Simulation summary

CaFe3Ti4O12 [#204] by HSE → theoretical E_gap 2.2 eV
RhSb2 [#14] by optB86b-vdW → theoretical E_gap 0.0 eV
Mg6SiO8 [Fm-3m] by DD-r2SCANH → theoretical E_gap 8.9 eV
monoclinic perovskite BiScO3 by G0W0 with spin-orbit coupling → theoretical E_gap 4.1 eV
KCaF3 [Pnma] by r²SCAN → theoretical E_gap 7.7 eV [measured: band gap 10.86 eV]
Mn2InCr3Se8 [#166] by HSE → theoretical E_gap 1.0 eV
Sc2BiTe [#166] by r2SCAN+rVV10 → theoretical E_gap 0.0 eV
Zn2TeSe [#115] by DD-r2SCANH with spin-orbit coupling → theoretical E_gap 2.0 eV [measured: ZnSe0.5Te0.5 (alloy, F-43m): band gap 2.12 eV]
RbLuBeF6 [#11] by HSE → theoretical E_gap 9.6 eV
NaSrAs [#189] by HSE → theoretical E_gap 1.6 eV
Ho2Fe3Al [#166] by r²SCAN (remark: 4f levels left out) → theoretical E_gap 0.0 eV
arsenopyrite-type RuSbTe [#14] by HSE → theoretical E_gap 1.5 eV [measured: band gap 0.5 eV (thermal gap, from data above 500 K, resistivity vs temperature)]
Tm4NiAl [#216] by r²SCAN (remark: 4f levels left out) → theoretical E_gap 0.0 eV
ilmenite-type LiAsO3 [#148], start: r²SCAN by GW (G0W0@r2SCAN) → theoretical E_gap 7.3 eV
scheelite CaWO4 by HSE → theoretical E_gap 5.8 eV
tetragonal In2S3 by r²SCAN → theoretical E_gap 1.4 eV [measured: band gap 2.0 eV (β, direct)]
inverse spinel MgGa2O4 [#74] by r²SCAN → theoretical E_gap 3.5 eV
Pt2In2O7 [Fd-3m] by HSE → theoretical E_gap 3.8 eV
Al4SnS8 [#160] by HSEsol → theoretical E_gap 1.4 eV
GaAl3N4 [#6] by DD-RSH-CAM with spin-orbit coupling → theoretical E_gap 5.7 eV [measured: GaAl3N4 (alloy, P63mc): band gap 5.2 eV (film, doped, 295 K, photoluminescence)]
AgCu2SbSe4 [I-42m] by HSE → theoretical E_gap 0.3 eV
AgCdGaTe3 [#9] by HSE → theoretical E_gap 1.1 eV
Ag2CuAsTe4 [#121] by r2SCAN+rVV10 → theoretical E_gap 0.0 eV
AlGeTe [#166] by DD-RSH-CAM with spin-orbit coupling → theoretical E_gap 1.4 eV